Fe3O2(BO3) (Pbam): theory against experiment

Density
- calculated, r²SCAN+U: 4.76 g/cm³
- experiment: 4.7 g/cm³ (paigeite)

Volume
- calculated, r²SCAN+U: 10.02 Å³/atom
- experiment: 9.94 Å³/atom (diffraction)